## V2Pt3Zn in P4/mmm, +0.75% uniaxial strain along [001]
hybrid DFT (HSE06) results
volume: 14.0 Å³/atom

## rhombohedral Bi1 Li2 Rb1 in R-3m
DFT (r2SCAN) results
volume: 31.7 Å³/atom

## ScNb2B6 in P6/mmm
DFT-PBEsol results
volume: 9.2 Å³/atom

## tetragonal Co1 La1 Sn5 in P4/mmm
DFT (r2SCAN) results
volume: 24.0 Å³/atom

## cubic Cu4 Nb1 Rh1 in F-43m, at a pressure of 6 GPa
r²SCAN-L results
volume: 12.5 Å³/atom

## orthorhombic Ru2 Ta1 Ti1 in Cmcm
PET-OMat-S (machine-learned potential) results
volume: 15.3 Å³/atom

## orthorhombic K1 Rb1 S1 in Pnma
DFT-PBEsol results
volume: 31.5 Å³/atom

## monoclinic Cu1 O6 Pb4 Zn1 in C2/m
SevenNet-l3i5 (machine-learned potential) results
remark: doubtful: it relaxed to a cell whose proportions differ from the given one's by over 8%
volume: 16.4 Å³/atom

## Li5Pd in P-62m
optB88-vdW results
volume: 15.8 Å³/atom

## rock-salt CaO in Fm-3m, -2% biaxial strain in the (110) plane
PBEsol0 results
volume: 13.1 Å³/atom
lab value: unstrained CaO (Fm-3m): volume = 13.92 Å³/atom (300 K, diffraction)

## CaYAg2Ga4 in Amm2
r²SCAN+SOC results
volume: 19.6 Å³/atom

## NaLiCdTiO4 in I-4
DFT (r2SCAN) results
volume: 13.3 Å³/atom

## orthorhombic ordered Ge0.8Sn0.2Te in Immm
DFT (r2SCAN) results
volume: 27.8 Å³/atom

## tetragonal K1 Ni2 Se2 in I4/mmm
mBEEF results
volume: 20.2 Å³/atom
lab value: volume = 20.49 Å³/atom (300 K, diffraction)

## tetragonal Ba2 O4 Y1 in I4/mmm
hybrid DFT (HSE06) results
volume: 18.3 Å³/atom

## cubic Al1 Cu1 Hf1 Zn1 in F-43m
MACE-MPA-0 (machine-learned potential) results
volume: 15.2 Å³/atom

## Mg8Ir2MnCu in P422
MS-B86bl results
remark: not the ground state
volume: 18.9 Å³/atom

## trigonal S2 Se4 Si1 Sn2 in P3m1
PET-OMat-S+D3(BJ) (machine-learned potential) results
volume: 23.2 Å³/atom

## Nb6TiPt in Pm-3
SG4 results
volume: 17.2 Å³/atom

## SrYIr4 in F-43m
mBEEF results
volume: 17.9 Å³/atom

## beta-cristobalite silicon dioxide in I-42d, under biaxial strain of +1.5% in the (100) plane
DFT (r2SCAN) results
volume: 15.6 Å³/atom
lab value: unstrained SiO2 (P3221): volume = 12.54 Å³/atom (diffraction)

## Cd3Zn2STe4 in Cm, -1.2% biaxial strain in the (010) plane
DFT-PBEsol results
volume: 29.1 Å³/atom

## cubic Co1 Cu1 Ga1 Zn1 in F-43m
hybrid DFT (HSE06) results
volume: 13.1 Å³/atom

## RbKPb2Sb2 in P4mm
r²SCAN+D3(BJ) results
volume: 39.1 Å³/atom

## trigonal Au3 Rb1 Te2 in P-3m1
DFT (r2SCAN) results
volume: 34.1 Å³/atom

## hexagonal Cu1 La3 Se7 Sn1 in P6_3, under biaxial strain of -1.2% in the (0001) plane
DFT-PBEsol results
volume: 25.1 Å³/atom

## orthorhombic Ge1 Pd1 Ti1 in Pnma
SOGGA results
volume: 15.0 Å³/atom
lab value: Ge1 Pd1 Ti1 (P-62m): volume = 15.52 Å³/atom (293 K, diffraction)

## tetragonal Al8 Cu1 Ti2 in P4/mmm
SevenNet-0 (machine-learned potential) results
volume: 15.7 Å³/atom

## orthorhombic Al5 Ta1 Ti2 in Pmmm
r²SCAN+rVV10 results
volume: 15.8 Å³/atom

## TiMnRhSn in F-43m
DFT-PBEsol results
volume: 14.4 Å³/atom

## tetragonal Pb3 Si5 in I-42m
hybrid DFT (HSE06) results
volume: 26.7 Å³/atom

## Al3W2V in P4/mmm
DFT (r2SCAN) results
volume: 14.9 Å³/atom